When Co6N in P-31m (spins ferromagnetic) is calculated with PBEsol, the formation enthalpy is 0.0 eV/atom.

When vacancy-ordered double perovskite cesium platinum iodide (+1.5% biaxial strain in the (111) plane) is calculated with r2SCAN, the volume per atom is 44 Å^3/atom. Experimentally, unstrained Cs2PtI6 (Fm-3m) has a volume of 38.59 Å³/atom (diffraction).

We ran r2SCAN on Cu5Co3 in P4mm and found that its volume per atom is 11 Å^3/atom.

When TaMoRuCo4Rh in Amm2 (+3% uniaxial strain along [100]) is calculated with HSE06, the DOS within ~0.2 eV of E_F is 0.464 states/eV per atom, the energy relative to the unstrained structure is 15.58 meV atom⁻¹ and the tension-positive uniaxial stress is 13.43 GPa.